AlO₃Y (P3m1, No. 156), -2% biaxial strain in the (0001) plane by r2SCAN → volume per atom 12.0 Å³ per atom [lab value: unstrained AlO3Y (P63/mmc): volume = 12.34 Å³/atom (diffraction)]
Gd2BiO2 (I4/mmm), -0.5% uniaxial strain along [001] by BEEF-vdW → volume per atom 21.6 Å³ per atom